Calculated properties

| crystal | space group | system | functional | remark | result | experiment |
|---|---|---|---|---|---|---|
| rock-salt LuS | Fm-3m | - | SevenNet-l3i5 (machine-learned potential) | - | shear modulus (Hill average) 29.75 GPa; Young's modulus (Hill average) 81.09 GPa; elastic constant C11 196.1 GPa; elastic constant C12 49.92 GPa; elastic constant C44 14.62 GPa; Poisson's ratio (Hill average) 0.363 | - |
| MnRuPd2 | Pmmm | - | PET-OMat-S (machine-learned potential) | not the ground state | shear modulus (Hill average) 66.01 GPa; Young's modulus (Hill average) 175.4 GPa; Poisson's ratio (Hill average) 0.328; longitudinal speed of sound in a polycrystal 4.971 km/s; transverse speed of sound in a polycrystal 2.513 km/s; elastic Debye temperature 342.8 K | - |
| In2GaAlSb4 | Fmm2 | - | PET-OMat-S (machine-learned potential) | - | shear modulus (Hill average) 21.77 GPa; Young's modulus (Hill average) 55.37 GPa; highest zone-centre vibration of the computed cell 289.3 cm⁻¹; energy relative to the Pm order -0.712 meV/atom | - |
| In2BAl2As5 | R3m | - | PET-MAD-S 1.6 (machine-learned potential) | - | shear modulus (Hill average) 33.97 GPa; Young's modulus (Hill average) 87.19 GPa; elastic constant C11 107.3 GPa; elastic constant C12 45.46 GPa; elastic constant C13 37.57 GPa; elastic constant C33 151.8 GPa | - |
| B3 ZnO | - | - | LDA | - | shear modulus (Hill average) 40.39 GPa; Young's modulus (Hill average) 111.9 GPa; energy relative to the wurtzite structure 6.56 meV/atom | ZnO (P63mc): Young's modulus 123 GPa (298 K, isotropic average from single-crystal elastic constants); ZnO (zincite, P63mc): shear modulus 44.2 GPa (polycrystal, 298 K, 99% dense, ultrasonic interferometry) |
| YSc2AlN4 | P1 | ordered P1 structure with 58% unlike-atom pairs | PET-OMAD-S (machine-learned potential) | - | shear modulus (Hill average) 115.1 GPa; Young's modulus (Hill average) 282.5 GPa; highest zone-centre vibration of the computed cell 699.2 cm⁻¹; energy relative to the Cm order with 54% unlike pairs 26.43 meV/atom | - |
| ZrGeO4 | Pmn21 | - | SevenNet-0+D3(BJ) (machine-learned potential) | - | shear modulus (Hill average) 91.51 GPa; Young's modulus (Hill average) 239.0 GPa | - |
| GaPO4 | I-4 | - | PBE+D3(BJ) | - | shear modulus (Hill average) 18.59 GPa; Young's modulus (Hill average) 45.24 GPa; elastic constant C11 53.38 GPa; elastic constant C12 -4.61 GPa; elastic constant C13 26.03 GPa | - |
| ordered TaSi0.5Ge0.5 | Pmmm | - | PET-OMAD-S (machine-learned potential) | - | shear modulus (Hill average) 60.47 GPa; Young's modulus (Hill average) 162.7 GPa | - |
| SrPbTi2O6 | Fm-3m | cell parameters taken from BaSrTi2O6 | MACE-MPA-0 (machine-learned potential) | - | shear modulus (Hill average) 89.59 GPa; Young's modulus (Hill average) 226.1 GPa; elastic constant C11 263.7 GPa; elastic constant C12 105.4 GPa; elastic constant C44 97.30 GPa; Poisson's ratio (Hill average) 0.262 | - |
| Ta4AlTe4Se4 | F-43m | - | PET-MAD-S 1.6 (machine-learned potential) | - | shear modulus (Hill average) 16.97 GPa; Young's modulus (Hill average) 46.13 GPa; elastic constant C11 69.83 GPa; elastic constant C12 47.15 GPa; elastic constant C44 22.22 GPa; Poisson's ratio (Hill average) 0.359 | - |
| δ-NbN | - | cell parameters taken from HfN | PET-OMat-S (machine-learned potential) | - | shear modulus (Hill average) 78.65 GPa; Young's modulus (Hill average) 211.8 GPa; elastic constant C11 439.5 GPa; elastic constant C12 125.4 GPa; elastic constant C44 47.56 GPa; Poisson's ratio (Hill average) 0.347 | unstrained NbN (Fm-3m): shear modulus 165 GPa (Voigt average of elastic constants measured by neutron scattering), C11 608 GPa (295 K, neutron scattering), C12 134 GPa (295 K, neutron scattering), C44 117 GPa (295 K, neutron scattering), Poisson's ratio 0.26 (sound velocity); unstrained NbN (cubic, Fm-3m): Young's modulus 360 GPa (298 K) |
| AgCoSn | I4/mmm | - | PET-OMat-S (machine-learned potential) | - | shear modulus (Hill average) 26.55 GPa; Young's modulus (Hill average) 73.21 GPa; elastic constant C11 124.4 GPa; elastic constant C12 104.0 GPa; elastic constant C13 80.50 GPa; elastic constant C33 128.6 GPa | - |
| ordered AgGa0.5Al0.5O2 | P-3m1 | - | MACE-MPA-0 (machine-learned potential) | - | shear modulus (Hill average) 61.74 GPa; Young's modulus (Hill average) 162.6 GPa; elastic constant C11 241.5 GPa; elastic constant C12 86.51 GPa; elastic constant C13 67.09 GPa; elastic constant C33 439.3 GPa | - |
| InCuGa2O4 | P-6m2 | - | MACE-MPA-0 (machine-learned potential) | - | shear modulus (Hill average) 55.42 GPa; Young's modulus (Hill average) 145.0 GPa; elastic constant C11 217.0 GPa; elastic constant C12 87.63 GPa; elastic constant C13 53.70 GPa; elastic constant C33 318.6 GPa | - |
| ordered ZnGa0.25Al1.75 | R3m | - | MACE-MPA-0 (machine-learned potential) | - | shear modulus (Hill average) 23.08 GPa; Young's modulus (Hill average) 61.39 GPa; elastic constant C11 96.00 GPa; elastic constant C12 44.12 GPa; elastic constant C13 40.36 GPa; elastic constant C33 99.24 GPa | - |